Relaxed structures from a DFT study of Fe on Zr's site in ZrO2 (P42/nmc)

They can include metastable forms and reference structures, such as a clean host or a free molecule. Learned potentials proposed many of the starting structures, and made any amorphous part.

A periodic cell (FeO96Zr47, charge +5, atomic moments summing to 4.6 μB), relaxed in r2SCAN:
144
Lattice="0 -7.2017 10.4544 7.2017 -10.8025 0 7.2017 10.8025 0" pbc="T T T"
O 8.174 -6.28 0.234
O 4.555 -2.816 0.218
O 11.764 -2.664 0.197
O 8.068 0.899 0.25
O 11.761 0.911 0.237
O 4.537 4.606 0.193
O 4.543 -6.341 0.269
O 8.059 -2.66 0.275
O 1 0.897 0.315
O 8.081 4.465 0.283
O 8.137 8.082 0.252
O 4.454 0.899 0.515
Zr 8.114 -4.462 1.242
Zr 4.625 -1.042 1.202
Zr 4.628 2.841 1.19
Zr 8.06 -8.061 1.266
Zr 4.529 -4.583 1.336
Zr 11.741 -4.414 1.27
Zr 0.851 -0.936 1.281
Zr 8.115 -0.884 1.315
Zr 11.733 -0.883 1.281
Zr 8.137 2.676 1.338
Zr 11.722 2.672 1.33
Zr 8.119 6.272 1.288
O 9.914 -4.516 2.343
O 9.939 -0.943 2.301
O 2.842 -0.486 2.344
O 2.848 2.265 2.33
O 6.315 -8.119 2.372
O 2.707 -4.491 2.416
O 6.352 -4.518 2.361
O 13.508 -0.873 2.372
O 6.28 -0.697 2.407
O 6.283 2.503 2.406
O 9.942 2.748 2.382
O 6.328 6.305 2.357
O 8.196 -6.441 2.824
O 11.73 -2.714 2.846
O 0.98 -2.58 2.833
O 4.488 -2.614 2.824
O 4.484 4.392 2.813
O 8.088 -9.904 2.918
O 4.532 -6.274 2.918
O 8.074 -2.627 2.883
O 8.245 0.902 2.858
O 11.715 0.901 2.862
O 8.078 4.434 2.902
Fe 2.547 0.899 3.534
Zr 2.714 -6.355 3.95
Zr 6.361 -6.297 3.904
Zr 9.922 -6.155 3.923
Zr 2.711 -2.853 3.947
Zr 6.307 -2.691 3.946
Zr 13.53 -2.715 3.896
Zr 9.918 -2.645 3.885
Zr 10.002 0.91 3.943
Zr 6.299 4.476 3.937
Zr 6.279 -9.905 4.017
O 4.395 0.895 4.044
Zr 6.563 0.901 3.987
O 9.643 -8.379 4.528
O 2.438 -0.627 4.537
O 6.281 -11.767 4.982
O 6.282 -8.042 4.989
O 2.694 -4.561 5.006
O 6.28 -4.486 4.971
O 13.48 -4.526 4.961
O 9.893 -4.434 4.951
O 6.285 -0.91 5.043
O 9.918 -0.883 4.973
O 6.272 2.71 5.045
O 9.919 2.673 5.026
O 8.207 -6.304 5.446
O 11.563 -6.335 5.449
O 4.555 -9.902 5.486
O 1.003 -2.703 5.457
O 4.37 -2.667 5.451
O 8.098 -2.695 5.494
O 11.701 -2.708 5.473
O 4.419 0.898 5.483
O 8.09 0.904 5.49
O 8.107 4.491 5.524
O 7.835 -9.906 5.592
O 4.476 -6.299 5.566
Zr 8.037 -11.706 6.533
Zr 8.032 -8.107 6.528
Zr 8.147 -4.496 6.541
Zr 11.745 -4.477 6.524
Zr 11.731 -0.922 6.534
Zr 4.522 -8.104 6.58
Zr 11.862 -8.019 6.616
Zr 0.962 -4.506 6.572
Zr 4.532 -4.516 6.576
Zr 4.652 -0.986 6.617
Zr 8.178 -0.926 6.556
Zr 8.197 2.722 6.59
O 9.935 -8.156 7.34
O 9.935 -11.665 7.357
O 6.296 -11.71 7.618
O 6.307 -8.06 7.635
O 6.348 -4.501 7.592
O 9.953 -4.548 7.579
O 13.532 -4.54 7.585
O 2.744 -4.419 7.616
O 9.954 -0.924 7.605
O 2.752 -8.067 7.658
O 6.405 -0.917 7.651
O 6.41 2.738 7.661
O 4.602 0.909 7.994
O 8.116 -13.474 8.08
O 4.529 -9.897 8.086
O 8.12 -9.9 8.122
O 11.76 -6.373 8.088
O 8.143 -6.322 8.083
O 8.171 -2.733 8.107
O 11.74 -2.746 8.093
O 4.565 -2.634 8.073
O 8.176 0.899 8.094
O 0.99 -6.255 8.156
O 4.529 -6.235 8.23
Zr 9.963 -9.869 9.026
Zr 6.343 -13.506 9.143
Zr 6.328 -9.943 9.15
Zr 6.386 -6.299 9.146
Zr 9.945 -6.267 9.122
Zr 2.723 -2.691 9.121
Zr 2.756 -9.953 9.162
Zr 13.578 -6.291 9.157
Zr 6.373 -2.673 9.151
Zr 9.957 -2.727 9.157
Zr 6.393 0.903 9.156
Zr 2.753 -6.319 9.273
O 9.908 -11.635 10.093
O 9.924 -8.095 10.088
O 6.422 -15.302 10.225
O 6.36 -11.739 10.206
O 6.236 -8.11 10.218
O 13.615 -8.091 10.239
O 6.252 -4.488 10.216
O 9.904 -4.526 10.222
O 2.779 -4.441 10.249
O 9.908 -0.953 10.232
O 6.367 -0.88 10.214
O 2.781 -8.169 10.275

A periodic cell (FeO40Zr19, charge +5, atomic moments summing to 4.6 μB), relaxed in r2SCAN with forces of up to 0.51 eV/Å left:
60
Lattice="3.6008 7.2017 -5.2272 3.6008 7.2017 5.2272 7.2017 -3.6008 -5.2272" pbc="T T T"
O 9.87 2.736 -8.068
O 8.018 4.522 -7.673
Zr 6.222 4.472 -6.589
Zr 9.792 4.466 -6.589
O 6.235 2.705 -5.409
O 10.053 2.754 -5.416
O 9.964 6.218 -5.37
O 13.529 10.01 -5.431
O 6.195 6.22 -5.325
O 8.161 0.991 -5.115
O 8.109 4.455 -5.107
O 11.928 7.993 -5.08
O 8.089 8.034 -5.026
Zr 7.982 -0.765 -4.068
Zr 8.159 9.892 -4.085
Zr 8.155 6.215 -4.033
Zr 4.399 6.288 -4.024
Zr 11.729 9.866 -3.975
Zr 4.59 2.681 -3.898
Zr 8.116 2.729 -3.927
Zr 11.658 6.354 -3.777
O 6.237 9.739 -3.056
O 2.789 2.8 -2.944
O 9.937 9.897 -2.866
O 6.344 -1.035 -2.81
O 6.339 2.66 -2.796
O 9.889 2.751 -2.787
O 9.818 6.455 -2.767
O 8.118 0.845 -2.494
O 8.071 4.543 -2.49
O 4.708 4.699 -2.512
O 6.836 6.916 -2.497
O 8.06 11.691 -2.521
O 4.554 0.832 -2.415
O 11.766 8.111 -2.447
O 8.235 8.549 -2.334
O 4.611 7.685 -2.102
O 6.344 9.596 -1.642
Zr 2.854 4.553 -1.374
Zr 6.297 11.921 -1.382
Zr 6.353 0.761 -1.348
Zr 2.693 0.875 -1.28
Zr 6.381 4.338 -1.285
Zr 9.85 4.639 -1.289
Zr 10.07 8.178 -1.318
Fe 6.092 7.77 -1.054
O 2.737 2.732 -0.296
O 6.364 2.568 -0.221
O 6.201 6.193 -0.184
O 9.811 6.458 -0.158
O 4.558 4.469 0.116
O 7.84 11.58 0.13
O 8.068 4.515 0.176
O 7.648 8.167 0.174
O 0.856 0.969 0.303
O 4.937 8.221 0.32
Zr 4.491 6.258 1.291
Zr 8.02 6.325 1.337
O 6.239 6.357 2.457
O 4.454 8.261 2.908

A periodic cell (FeO96Zr47, charge +5, atomic moments summing to 4.6 μB), relaxed in r2SCAN:
144
Lattice="0 -7.2017 10.4544 7.2017 -10.8025 0 7.2017 10.8025 0" pbc="T T T"
O 8.097 -6.217 0.174
O 4.489 -2.727 0.23
O 8.055 -2.661 0.221
O 11.753 -2.663 0.19
O 8.045 0.92 0.235
O 11.756 0.9 0.223
O 8.134 4.491 0.248
O 4.494 4.61 0.186
O 4.495 -6.318 0.26
O 8.122 8.091 0.252
O 4.539 0.941 0.378
O 0.917 0.956 0.361
Zr 8.005 -7.959 1.19
Zr 4.584 -0.951 1.242
Zr 4.592 2.836 1.216
Zr 4.505 -4.522 1.29
Zr 8.065 -4.432 1.274
Zr 11.761 -4.423 1.288
Zr 0.808 -0.902 1.282
Zr 8.098 -0.88 1.268
Zr 11.691 -0.896 1.269
Zr 8.167 2.704 1.282
Zr 11.722 2.687 1.296
Zr 8.135 6.282 1.273
O 9.85 -8.135 2.286
O 9.897 -4.496 2.335
O 9.906 -0.914 2.306
O 6.364 2.703 2.344
O 6.379 6.444 2.345
O 6.356 -8.239 2.375
O 2.714 -4.544 2.41
O 6.272 -4.407 2.354
O 13.452 -0.884 2.368
O 6.298 -0.77 2.395
O 9.933 2.739 2.362
O 3.212 -0.205 2.699
O 8.068 -6.282 2.792
O 8.074 -2.65 2.849
O 11.704 -2.7 2.846
O 4.431 -2.616 2.822
O 1.062 -2.474 2.841
O 4.53 4.518 2.791
O 4.565 -6.356 2.893
O 8.193 0.916 2.856
O 11.686 0.902 2.853
O 8.093 4.492 2.895
O 4.654 1.342 2.963
O 8.197 -10.258 3.093
O 9.862 -8.332 3.7
Zr 9.903 -6.065 3.844
Zr 9.903 -2.609 3.847
Zr 6.251 -9.919 3.915
Zr 2.721 -6.376 3.904
Zr 6.336 -6.349 3.947
Zr 6.277 -2.726 3.926
Zr 13.542 -2.713 3.928
Zr 6.493 0.861 3.942
Zr 9.953 0.902 3.94
Zr 6.302 4.422 3.924
Zr 2.73 -2.907 3.966
Fe 2.464 0.584 4.178
O 13.355 -4.595 4.926
O 6.371 -4.55 4.948
O 2.49 -1.041 4.948
O 6.471 -11.657 4.994
O 6.424 -8.149 5.018
O 2.707 -4.628 5.035
O 9.904 -4.358 4.952
O 9.908 -0.89 4.977
O 6.133 -0.845 4.992
O 6.183 2.636 5.019
O 9.911 2.672 5.024
O 8.313 -6.36 5.432
O 11.425 -6.407 5.427
O 4.013 0.927 5.357
O 4.555 -9.912 5.464
O 8.477 -9.807 5.517
O 4.567 -6.354 5.541
O 0.832 -2.844 5.461
O 4.459 -2.756 5.457
O 7.989 -2.654 5.468
O 11.819 -2.655 5.461
O 8.073 0.889 5.485
O 8.03 4.436 5.519
Zr 8.068 -11.792 6.538
Zr 8.095 -4.484 6.505
Zr 11.697 -4.502 6.48
Zr 4.501 -0.931 6.52
Zr 4.45 -8.136 6.587
Zr 11.774 -8.102 6.583
Zr 7.986 -8.048 6.63
Zr 0.898 -4.583 6.582
Zr 4.471 -4.554 6.595
Zr 8.114 -0.919 6.576
Zr 11.684 -0.911 6.555
Zr 8.133 2.678 6.599
O 9.891 -8.108 7.419
O 9.896 -11.693 7.547
O 9.893 -4.557 7.55
O 6.265 -11.711 7.602
O 2.677 -4.472 7.637
O 6.305 -4.527 7.569
O 13.486 -4.536 7.571
O 6.291 -0.897 7.582
O 9.901 -0.927 7.596
O 6.337 2.708 7.634
O 2.693 -8.098 7.677
O 6.227 -8.07 7.654
O 8.046 -9.889 8.049
O 4.499 -2.673 8.044
O 4.529 0.912 8.003
O 8.085 -13.452 8.051
O 4.471 -9.909 8.094
O 11.723 -6.357 8.053
O 8.069 -6.345 8.076
O 8.107 -2.717 8.074
O 11.681 -2.745 8.069
O 8.116 0.881 8.106
O 0.922 -6.295 8.177
O 4.455 -6.251 8.2
Zr 9.886 -9.884 9.049
Zr 6.278 -13.461 9.098
Zr 6.268 -9.912 9.144
Zr 9.905 -6.286 9.073
Zr 6.289 -2.665 9.102
Zr 9.9 -2.711 9.146
Zr 2.701 -2.627 9.127
Zr 6.318 0.897 9.148
Zr 2.693 -9.89 9.198
Zr 6.281 -6.272 9.181
Zr 13.492 -6.283 9.158
Zr 2.682 -6.264 9.271
O 9.888 -8.089 10.108
O 6.331 -15.259 10.195
O 6.268 -11.701 10.201
O 9.889 -11.623 10.158
O 6.242 -8.104 10.231
O 13.609 -8.091 10.231
O 9.915 -4.535 10.188
O 6.245 -4.441 10.189
O 6.346 -0.896 10.193
O 9.909 -0.912 10.207
O 2.72 -4.425 10.271
O 2.708 -8.093 10.37

A periodic cell (FeO40Zr19, charge +6, net moment 2 μB), relaxed in HSE06 with forces of up to 0.18 eV/Å left:
60
Lattice="3.6008 7.2017 -5.2272 3.6008 7.2017 5.2272 7.2017 -3.6008 -5.2272" pbc="T T T"
O 9.93 2.869 -8.097
O 9.998 6.101 -7.926
O 7.973 4.482 -7.662
Zr 9.723 4.449 -6.582
Zr 6.2 4.442 -6.543
Zr 9.958 7.929 -6.421
O 6.026 6.257 -5.638
O 10.229 2.825 -5.455
O 13.41 10.028 -5.501
O 6.175 2.7 -5.321
O 10.014 6.151 -5.265
O 8.187 1.03 -5.09
O 8.091 4.469 -5.096
O 11.939 7.958 -5.048
O 8.091 8.017 -4.939
Zr 4.329 6.266 -4.173
Zr 8.255 6.221 -3.959
Zr 8.043 9.922 -3.96
Zr 11.698 9.889 -3.957
Zr 8.181 -0.74 -3.94
Zr 8.074 2.749 -3.87
Zr 4.586 2.852 -3.733
Zr 11.67 6.445 -3.672
O 6.263 6.339 -3.177
O 9.865 2.615 -2.874
O 6.315 10.193 -2.891
O 2.747 2.74 -2.81
O 6.354 2.801 -2.751
O 9.795 9.755 -2.778
O 9.863 6.549 -2.672
O 7.977 0.932 -2.455
O 8.15 11.824 -2.473
O 4.567 4.574 -2.447
O 8.159 4.591 -2.423
O 11.816 8.212 -2.404
O 4.636 0.854 -2.346
O 7.771 8.028 -2.256
O 4.813 8.094 -2.215
Fe 6.271 7.454 -1.858
Zr 6.247 11.847 -1.487
Zr 2.703 0.892 -1.378
Zr 6.385 4.264 -1.274
Zr 2.857 4.553 -1.287
Zr 10.097 8.235 -1.276
Zr 9.862 4.725 -1.157
O 6.232 6.331 -0.677
O 6.436 2.541 -0.167
O 2.741 2.725 -0.245
O 6.335 8.675 -0.248
O 9.725 6.566 -0.061
O 7.763 11.568 0.125
O 4.666 4.472 0.183
O 7.984 4.582 0.23
O 0.763 1.029 0.321
O 7.514 8.302 0.423
O 5.194 8.341 0.474
Zr 4.484 6.257 1.381
Zr 8.182 6.268 1.476
O 6.319 6.453 2.236
O 4.379 8.186 2.877

A periodic cell (FeO40Zr19, charge +5, net moment 5 μB), relaxed in HSE06 with forces of up to 0.31 eV/Å left:
60
Lattice="3.6008 7.2017 -5.2272 3.6008 7.2017 5.2272 7.2017 -3.6008 -5.2272" pbc="T T T"
O 9.854 2.72 -8.058
O 7.981 4.446 -7.658
Zr 6.199 4.454 -6.612
Zr 9.739 4.481 -6.613
O 6.027 6.22 -5.701
O 10.099 2.824 -5.378
O 13.454 10.034 -5.423
O 6.33 2.86 -5.334
O 10.069 6.194 -5.288
O 8.144 4.553 -5.093
O 8.095 0.994 -4.888
O 8.134 8.031 -4.941
O 11.877 8.086 -4.92
Zr 4.369 6.244 -4.051
Zr 8.148 9.914 -4.063
Zr 8.275 6.261 -3.952
Zr 8.117 -0.884 -3.927
Zr 8.12 2.83 -3.949
Zr 11.631 9.962 -3.882
Zr 4.655 2.683 -3.745
Zr 11.64 6.55 -3.584
O 6.302 6.551 -3.266
O 6.465 9.409 -2.872
O 2.77 2.77 -2.845
O 9.794 9.768 -2.766
O 6.288 -1.005 -2.74
O 6.449 2.658 -2.708
O 9.83 2.669 -2.746
O 9.841 6.502 -2.638
O 8.12 4.615 -2.453
O 8.008 11.709 -2.508
O 4.637 4.59 -2.45
O 8.185 0.579 -2.282
O 4.543 0.892 -2.257
O 4.486 7.935 -2.29
O 11.758 8.157 -2.232
O 7.983 7.954 -2.147
Fe 6.194 7.739 -1.962
Zr 2.644 0.912 -1.309
Zr 6.391 4.383 -1.28
Zr 2.858 4.574 -1.336
Zr 6.256 11.903 -1.272
Zr 6.368 0.765 -1.234
Zr 9.892 4.635 -1.241
Zr 9.967 8.208 -1.069
O 6.278 6.487 -0.773
O 5.952 8.968 -0.432
O 6.36 2.614 -0.162
O 2.742 2.782 -0.223
O 9.989 6.327 -0.09
O 0.925 0.929 0.247
O 4.655 4.537 0.161
O 7.982 4.603 0.217
O 7.766 11.52 0.183
O 8.359 8.177 0.409
O 5.115 8.466 0.389
Zr 8.168 6.4 1.348
Zr 4.416 6.205 1.402
O 6.275 6.408 2.143
O 4.411 8.19 2.814

A periodic cell (FeO40Zr19, charge +4), relaxed in HSE06 with forces of up to 0.17 eV/Å left:
60
Lattice="3.6008 7.2017 -5.2272 3.6008 7.2017 5.2272 7.2017 -3.6008 -5.2272" pbc="T T T"
O 9.885 2.797 -8.074
O 10.001 6.128 -7.97
O 8.008 4.463 -7.637
Zr 9.756 4.486 -6.581
Zr 6.279 4.464 -6.53
O 6.144 6.239 -5.581
O 13.462 10.019 -5.459
O 6.303 2.805 -5.36
O 10.234 2.832 -5.442
O 10.042 6.199 -5.283
O 8.174 4.497 -5.055
O 8.148 1.02 -4.995
O 11.931 8.012 -4.986
O 8.087 8.046 -4.911
Zr 8.18 -0.786 -3.972
Zr 4.41 6.249 -4.035
Zr 8.066 2.758 -3.859
Zr 8.157 6.266 -3.905
Zr 8.045 9.881 -3.924
Zr 11.666 9.938 -3.931
Zr 4.585 2.721 -3.793
Zr 11.602 6.533 -3.6
O 6.294 6.158 -3.01
O 2.719 2.631 -2.927
O 6.311 10.188 -2.883
O 9.885 2.599 -2.843
O 6.328 2.812 -2.774
O 9.796 9.756 -2.788
O 9.795 6.525 -2.666
O 7.998 0.94 -2.38
O 4.492 4.515 -2.377
O 8.177 4.506 -2.381
O 8.169 11.837 -2.407
O 4.603 0.854 -2.251
O 4.703 7.9 -2.334
O 7.802 8.009 -2.284
O 11.748 8.168 -2.312
Fe 6.229 7.52 -1.728
Zr 2.674 0.893 -1.355
Zr 6.256 11.856 -1.426
Zr 6.346 4.36 -1.307
Zr 2.786 4.59 -1.273
Zr 6.355 0.775 -1.181
Zr 9.897 4.614 -1.216
Zr 9.822 8.189 -1.166
O 6.224 6.391 -0.515
O 6.104 8.821 -0.549
O 2.719 2.74 -0.289
O 6.432 2.591 -0.19
O 9.96 6.352 -0.123
O 4.657 4.456 0.241
O 5.093 8.573 0.167
O 7.766 11.543 0.189
O 0.942 0.939 0.27
O 7.99 4.603 0.251
O 8.294 8.156 0.378
Zr 4.498 6.181 1.402
Zr 8.231 6.375 1.391
O 6.336 6.494 2.21
O 4.386 8.166 2.767

A periodic cell (FeO40Zr19, charge +4, net moment 2 μB), relaxed in HSE06 with forces of up to 0.42 eV/Å left:
60
Lattice="3.6008 7.2017 -5.2272 3.6008 7.2017 5.2272 7.2017 -3.6008 -5.2272" pbc="T T T"
O 9.833 2.745 -8.088
O 9.99 6.165 -7.975
O 8.016 4.485 -7.65
Zr 6.278 4.441 -6.556
Zr 9.786 4.46 -6.615
O 6.112 6.216 -5.634
O 13.474 10.006 -5.472
O 6.313 2.796 -5.367
O 10.21 2.812 -5.44
O 10.032 6.186 -5.302
O 8.166 4.477 -5.064
O 8.186 0.995 -4.956
O 11.893 8.035 -4.959
O 8.106 8.028 -4.869
Zr 8.176 -0.814 -3.95
Zr 4.349 6.247 -4.041
Zr 8.067 2.738 -3.869
Zr 8.245 6.212 -3.95
Zr 8.047 9.878 -3.926
Zr 11.624 9.945 -3.924
Zr 4.593 2.714 -3.795
Zr 11.63 6.542 -3.584
O 6.312 6.378 -3.138
O 2.748 2.716 -2.861
O 9.876 2.626 -2.825
O 6.331 2.787 -2.759
O 9.815 9.788 -2.796
O 6.309 10.054 -2.843
O 9.83 6.464 -2.675
O 8.026 0.919 -2.356
O 8.138 4.549 -2.406
O 4.552 4.601 -2.409
O 8.141 11.812 -2.437
O 4.575 7.876 -2.28
O 11.725 8.143 -2.263
O 4.574 0.844 -2.221
O 7.926 8.037 -2.179
Fe 6.26 7.613 -1.871
Zr 6.266 11.841 -1.411
Zr 2.663 0.875 -1.331
Zr 6.348 4.354 -1.284
Zr 2.801 4.56 -1.293
Zr 6.346 0.767 -1.191
Zr 9.898 4.609 -1.237
Zr 9.817 8.168 -1.156
O 6.26 6.44 -0.632
O 6.033 8.945 -0.471
O 2.749 2.725 -0.259
O 6.395 2.595 -0.193
O 9.954 6.333 -0.13
O 4.653 4.465 0.222
O 7.977 4.588 0.24
O 7.752 11.519 0.18
O 0.933 0.937 0.276
O 5.091 8.521 0.294
O 8.335 8.161 0.428
Zr 4.479 6.189 1.38
Zr 8.228 6.374 1.377
O 6.322 6.49 2.141
O 4.413 8.167 2.804

A periodic cell (FeO40Zr19, charge +2, net moment 2 μB), relaxed in HSE06:
60
Lattice="3.6008 7.2017 -5.2272 3.6008 7.2017 5.2272 7.2017 -3.6008 -5.2272" pbc="T T T"
O 10.014 2.859 -8.062
O 10.038 6.041 -8.017
O 8.051 4.411 -7.63
Zr 6.308 4.446 -6.6
Zr 9.859 4.487 -6.409
O 6.283 6.218 -5.593
O 9.878 2.613 -5.437
O 6.331 2.786 -5.438
O 9.804 6.377 -5.426
O 13.417 9.951 -5.44
O 8.003 0.911 -5.023
O 8.205 4.486 -5.022
O 11.861 7.992 -5.006
O 7.957 8.146 -4.824
Zr 8.164 -0.875 -3.974
Zr 4.49 6.147 -4.013
Zr 8.044 6.272 -3.974
Zr 8.117 10.054 -4.013
Zr 4.53 2.64 -3.874
Zr 8.103 2.698 -3.92
Zr 11.705 9.9 -3.923
Zr 11.55 6.312 -3.831
O 2.657 2.545 -3.024
O 6.263 5.923 -3.038
O 6.343 10.281 -3.041
O 9.892 2.598 -2.821
O 6.314 2.8 -2.822
O 9.771 6.558 -2.789
O 9.795 9.741 -2.835
O 8.016 0.928 -2.403
O 4.423 4.398 -2.417
O 8.191 4.471 -2.405
O 11.758 8.189 -2.403
O 8.184 11.803 -2.417
O 4.588 0.872 -2.254
O 4.925 8.135 -2.191
O 7.686 8.07 -2.19
Zr 6.315 4.456 -1.436
Zr 2.697 4.552 -1.372
Zr 6.291 11.743 -1.435
Zr 2.703 0.899 -1.313
Fe 6.305 8.1 -1.304
Zr 6.356 0.904 -1.241
Zr 9.851 4.493 -1.241
Zr 9.948 8.113 -1.182
O 2.727 2.781 -0.368
O 6.274 6.708 -0.429
O 6.341 9.493 -0.432
O 6.393 2.648 -0.213
O 10.006 6.221 -0.199
O 4.758 4.631 0.172
O 7.948 4.607 0.22
O 7.849 11.57 0.172
O 1.051 0.852 0.404
O 4.136 8.14 0.413
O 8.474 8.06 0.415
Zr 8.258 6.288 1.395
Zr 4.475 6.36 1.356
O 6.349 6.452 2.204
O 4.418 8.125 2.974

A periodic cell (FeO40Zr19, charge +1, net moment 3 μB), relaxed in HSE06 with forces of up to 0.21 eV/Å left:
60
Lattice="3.6008 7.2017 -5.2272 3.6008 7.2017 5.2272 7.2017 -3.6008 -5.2272" pbc="T T T"
O 9.966 2.846 -8.099
O 8.09 4.479 -7.566
Zr 6.322 4.471 -6.527
Zr 9.992 4.489 -6.531
O 6.304 6.295 -5.595
O 6.204 2.69 -5.488
O 10.004 2.706 -5.488
O 13.454 9.928 -5.488
O 9.954 6.264 -5.44
O 8.066 0.944 -4.988
O 4.401 4.495 -5.023
O 8.141 4.453 -4.989
O 8.088 8.087 -4.854
O 11.778 8.071 -4.936
Zr 4.512 6.25 -3.972
Zr 8.098 9.951 -3.971
Zr 8.172 -0.833 -3.949
Zr 4.485 2.736 -3.939
Zr 8.105 2.7 -3.871
Zr 8.034 6.227 -3.949
Zr 11.705 9.9 -3.928
Zr 11.615 6.339 -3.845
O 6.274 5.892 -3.079
O 6.333 10.308 -3.079
O 2.677 2.579 -2.992
O 9.926 2.611 -2.898
O 6.282 2.787 -2.898
O 9.843 9.754 -2.871
O 6.416 -1.1 -2.839
O 9.79 6.499 -2.841
O 4.399 4.42 -2.389
O 8.211 11.78 -2.39
O 4.596 0.839 -2.294
O 8.03 0.947 -2.339
O 8.18 4.453 -2.34
O 11.721 8.121 -2.338
O 4.897 8.12 -2.129
O 7.709 8.083 -2.126
Zr 2.701 0.897 -1.396
Zr 6.278 4.484 -1.411
Zr 6.332 11.72 -1.411
Zr 2.686 4.527 -1.301
Zr 9.82 8.11 -1.306
Zr 6.335 0.888 -1.218
Zr 9.876 4.51 -1.22
Fe 6.303 8.1 -0.941
O 6.224 6.362 -0.482
O 6.379 9.838 -0.481
O 2.704 2.703 -0.366
O 6.355 2.672 -0.261
O 9.854 6.336 -0.213
O 4.604 4.503 0.204
O 8.03 4.528 0.29
O 4.651 8.136 0.321
O 7.952 8.065 0.323
O 0.917 0.912 0.374
Zr 4.522 6.263 1.289
Zr 8.195 6.26 1.379
O 6.331 6.42 2.234
O 4.411 8.16 2.933

A periodic cell (FeO40Zr19, net moment 4 μB), relaxed in HSE06 with forces of up to 0.19 eV/Å left:
60
Lattice="3.6008 7.2017 -5.2272 3.6008 7.2017 5.2272 7.2017 -3.6008 -5.2272" pbc="T T T"
O 9.965 2.806 -8.161
O 8.118 4.492 -7.593
Zr 6.355 4.484 -6.606
Zr 9.949 4.529 -6.487
O 9.887 2.641 -5.554
O 6.363 2.766 -5.528
O 6.299 6.219 -5.495
O 9.865 6.396 -5.507
O 13.534 9.904 -5.539
O 8.04 0.902 -4.997
O 4.345 4.407 -5.014
O 8.212 4.521 -4.961
O 11.879 8.036 -5.007
O 8.021 8.13 -4.908
Zr 8.088 -0.898 -3.958
Zr 8.13 2.685 -3.97
Zr 4.491 6.208 -4.007
Zr 11.749 9.864 -3.955
Zr 8.143 9.956 -3.962
Zr 4.587 2.633 -3.95
Zr 8.13 6.311 -3.94
Zr 11.663 6.287 -3.917
O 2.731 2.706 -3.079
O 6.328 10.197 -3.101
O 6.317 -0.958 -2.891
O 9.913 2.678 -2.909
O 6.342 2.761 -2.905
O 9.891 6.449 -2.887
O 6.298 6.455 -2.877
O 9.929 9.852 -2.924
O 8.078 0.928 -2.379
O 4.559 4.575 -2.401
O 8.116 4.597 -2.36
O 11.757 8.158 -2.389
O 8.174 11.737 -2.382
O 4.521 0.936 -2.305
O 8.03 8.198 -2.247
O 4.622 8.274 -2.206
Fe 6.322 8.023 -1.589
Zr 6.325 0.936 -1.35
Zr 2.737 4.52 -1.404
Zr 6.326 11.591 -1.404
Zr 2.708 0.872 -1.28
Zr 9.899 4.464 -1.327
Zr 6.333 4.597 -1.277
Zr 9.923 8.091 -1.276
O 6.357 9.551 -0.585
O 2.736 2.743 -0.43
O 6.365 2.691 -0.294
O 10.012 6.22 -0.307
O 6.341 6.471 -0.317
O 4.634 4.546 0.219
O 1.026 0.869 0.343
O 8.07 4.51 0.252
O 4.185 8.111 0.403
O 8.487 8.064 0.382
Zr 4.525 6.331 1.286
Zr 8.121 6.298 1.292
O 6.331 6.365 2.324
O 4.508 8.141 2.936

A periodic cell (FeO40Zr19, charge -1, net moment 5 μB), relaxed in HSE06 with forces of up to 0.14 eV/Å left:
60
Lattice="3.6008 7.2017 -5.2272 3.6008 7.2017 5.2272 7.2017 -3.6008 -5.2272" pbc="T T T"
O 9.924 2.758 -8.132
O 8.111 4.475 -7.563
Zr 6.35 4.499 -6.547
Zr 9.982 4.504 -6.529
O 6.322 2.738 -5.525
O 9.859 2.659 -5.529
O 6.294 6.287 -5.539
O 9.865 6.347 -5.533
O 13.469 9.897 -5.51
O 8.041 0.89 -4.939
O 4.412 4.478 -4.942
O 8.137 4.508 -4.942
O 8.045 8.119 -4.918
O 11.748 8.081 -4.943
Zr 8.115 -0.908 -3.925
Zr 4.512 2.69 -3.922
Zr 8.112 2.698 -3.923
Zr 4.519 6.274 -3.912
Zr 8.102 6.301 -3.922
Zr 11.692 6.29 -3.927
Zr 8.104 9.925 -3.913
Zr 11.711 9.898 -3.922
O 6.308 6.072 -2.973
O 6.307 10.133 -2.978
O 6.327 -0.983 -2.902
O 2.693 2.659 -2.929
O 6.301 2.747 -2.903
O 9.919 2.654 -2.906
O 9.889 6.388 -2.904
O 9.893 9.843 -2.9
O 4.521 0.9 -2.306
O 8.071 0.932 -2.317
O 4.464 4.479 -2.313
O 8.149 4.474 -2.316
O 4.63 8.097 -2.285
O 7.985 8.106 -2.288
O 11.71 8.127 -2.336
O 8.155 11.721 -2.314
Zr 2.71 0.899 -1.308
Zr 6.314 0.941 -1.297
Zr 2.674 4.501 -1.324
Zr 9.911 4.454 -1.3
Zr 6.309 4.574 -1.315
Fe 6.309 8.098 -1.311
Zr 9.838 8.094 -1.301
Zr 6.314 11.628 -1.317
O 2.69 2.713 -0.314
O 6.313 2.701 -0.281
O 9.917 6.249 -0.305
O 6.3 6.423 -0.328
O 6.287 9.778 -0.333
O 0.933 0.879 0.312
O 4.572 4.523 0.283
O 8.033 4.513 0.287
O 4.26 8.101 0.362
O 8.327 8.099 0.355
Zr 4.515 6.312 1.307
Zr 8.132 6.306 1.293
O 6.327 6.338 2.301
O 4.497 8.101 2.924
